Calculations on KEuHfWO6 [F-43m, No. 216] with PBE+U yield a maximum site-projected spin moment of 6.728 μ_B.

Calculations on rhombohedral BiFeO3 [R3c, No. 161] ((0001)-plane biaxial strain: +1%) with DFT-LDA yield a maximum site-projected spin moment of 3.868 μ_B. As measured, unstrained BiFeO3 (R3c) has an ordered moment of 3.8 μB (for Fe, approximate).

With GGA-PBE, we obtain for MnHfO3 [R3c, No. 161] ((0001)-plane biaxial strain: -0.75%) a maximum site-projected spin moment of 4.356 μ_B, a strain energy per atom of 1.357 meV per atom and a half-trace of the in-plane stress tensor (compression negative) of -2.219 GPa.

With GGA-PBE, we obtain for GdYSb2 [R-3m] a maximum site-projected spin moment of 6.777 μ_B.

Calculations on MnGeO3 ilmenite ((0001)-plane biaxial strain: +0.8%) with GGA-PBEsol yield a maximum site-projected spin moment of 4.386 μ_B, a strain energy per atom of 1.353 meV per atom and a half-trace of the in-plane stress tensor (compression negative) of 2.868 GPa. In the lab, MnGeO3 (R-3) shows an ordered moment of 4.6 μB (for Mn, at 4.2 K, by neutron diffraction, on a powder).

Calculations on CuAlCr4S8 [F-43m, No. 216] ((001)-plane biaxial strain: +1.5%) with GGA-PBE yield a maximum site-projected spin moment of 2.680 μ_B, a strain energy per atom of 3.467 meV per atom and a half-trace of the in-plane stress tensor (compression negative) of 2.066 GPa. Experiment gives unstrained CuAlCr4S8 (F-43m) an ordered moment of 2.2 μB (for Cr, 2 K, powder neutron diffraction).

Calculations on Ti3Ru2Al3 [Pmm2] (+1.6% uniaxial strain along [100]) with GGA-PBEsol (remark: doubtful: the run may have ended in a false, metastable or unconverged electronic or spin state) yield a maximum site-projected spin moment of 0.039 μ_B.

Calculations on La2TiVO6 [Fm-3m, No. 225] with r²SCAN (remark: doubtful: two programs disagree under PBEsol) yield a maximum site-projected spin moment of 2.109 μ_B.

With PBEsol0, we obtain for NdOCl [Cmme, No. 67] a maximum site-projected spin moment of 2.838 μ_B.

With PBE+U, we obtain for Mn2TeO6 [P42/mnm] a maximum site-projected spin moment of 3.940 μ_B.

Calculations on YbMn2SbBi [P3m1, No. 156] (+0.8% [0001] uniaxial strain) with GGA-PBEsol (remark: 4f moments left out) yield a maximum site-projected spin moment of 3.726 μ_B, a strain energy per atom of 0.234 meV per atom and a longitudinal stress in uniaxial tension (+) or compression (−) of 0.374 GPa. Experimentally, unstrained YbMn2SbBi (alloy, P-3m1) has an ordered moment of 3.5 μB (for Mn, 2 K, neutron diffraction).

With PBE+U, we obtain for BaScMn4O7 [C2] a maximum site-projected spin moment of 4.440 μ_B.

Calculations on Ta6Cr3Mn3C2 [Imm2, No. 44] with GGA-PBE yield a maximum site-projected spin moment of 1.380 μ_B.

With r²SCAN, we obtain for FeAs [Pnma, No. 62] (in the FeP lattice) a maximum site-projected spin moment of 0.978 μ_B. Experiment gives unstrained FeAs (MnP type) an ordered moment of 0.5 μB (for Fe, helical magnetic structure).

Calculations on Bi2FeAlO6 [R3, No. 146] with SCAN (remark: not the ground state) yield a maximum site-projected spin moment of 4.104 μ_B.

Calculations on FeNiO2 [P4/mmm, No. 123] with HSE yield a maximum site-projected spin moment of 3.665 μ_B.

With rVV10, we obtain for NiPS3 [C2/m, No. 12] ((001)-plane biaxial strain: +0.75%) a maximum site-projected spin moment of 1.186 μ_B, a strain energy per atom of 1.121 meV per atom and a half-trace of the in-plane stress tensor (compression negative) of 1.257 GPa. Measurements on unstrained NiPS3 (monoclinic layered honeycomb, C2/m) find an ordered moment of 1.05 μB (for Ni, quoted from earlier experiment).

Calculations on K2Mn3O4 [C2/c, No. 15] with r²SCAN yield a maximum site-projected spin moment of 4.360 μ_B.

Calculations on Mn2PCl [P-6m2] (on the lattice of Mn2AsCl) with DFT-LDA yield a maximum site-projected spin moment of 4.276 μ_B.

Calculations on Co3TeO6 [R3, No. 146] with GGA-PBEsol (remark: not the ground state) yield a maximum site-projected spin moment of 2.478 μ_B. Experiment gives it an ordered moment of 2.87 μB (for Co, 1.5 K, neutron powder diffraction).

With PBE+U, we obtain for Mn2CrO4 [Cc, No. 9] a maximum site-projected spin moment of 4.560 μ_B.

With GGA-PBE, we obtain for VFeCoZn [P-43m, No. 215] a maximum site-projected spin moment of 0.000 μ_B.

With r²SCAN, we obtain for PdCrO3 [C2/c] a maximum site-projected spin moment of 2.870 μ_B.

Calculations on Cs2NaNiF6 [Fm-3m] with HSE yield a maximum site-projected spin moment of 1.015 μ_B.

With HSE, we obtain for FeCoF4 [Cmmm, No. 65] (-2.4% [010] uniaxial strain) a maximum site-projected spin moment of 3.731 μ_B.

With GGA-PBEsol, we obtain for DyPt2Si2 [P4/nmm, No. 129] a maximum site-projected spin moment of 4.698 μ_B.

Calculations on Nd2PtO4 [Cmmm, No. 65] (in the Nd2NiO4 lattice) with HSE yield a maximum site-projected spin moment of 2.817 μ_B.

Calculations on Ba2InCoO5 [Imma, No. 74] with r²SCAN yield a maximum site-projected spin moment of 2.790 μ_B.

With PBE+U, we obtain for NaFeF4 [P21/c] a maximum site-projected spin moment of 4.410 μ_B.

With HSE, we obtain for Cu2Sc3GaO8 [R-3m, No. 166] ((11-20)-plane biaxial strain: -3%) a maximum site-projected spin moment of 0.789 μ_B.

Calculations on SrVGeO5 [C2/c, No. 15] with r²SCAN yield a maximum site-projected spin moment of 1.020 μ_B.

Calculations on Co2RhNiP2 [P-62m] (+2% uniaxial strain along [0001]) with GGA-PBE yield a maximum site-projected spin moment of 0.555 μ_B, a strain energy per atom of 1.030 meV per atom and a longitudinal stress in uniaxial tension (+) or compression (−) of 1.632 GPa.